{"formula": "post-aragonite CaCO3", "sg": "Pmmn", "case": "under 2 GPa", "xc": "r2SCAN", "volume [Å³/atom]": 10, "experiment": "CaCO3 (R-3c) at ambient pressure: volume = 12.23 Å³/atom (298 K, diffraction)"}
{"formula": "W4Te7Se", "sg": "Cm", "xc": "r2SCAN+rVV10", "volume [Å³/atom]": 25}
{"formula": "Nb2V2PdIn", "sg": "Cmm2", "xc": "SevenNet-l3i5 (machine-learned potential)", "remark": "doubtful: it relaxed to a cell whose proportions differ from the given one's by over 8%", "volume [Å³/atom]": 17}
{"formula": "Sc3Ni2Zn", "sg": "P4/mmm", "xc": "PET-OMat-S (machine-learned potential)", "volume [Å³/atom]": 17}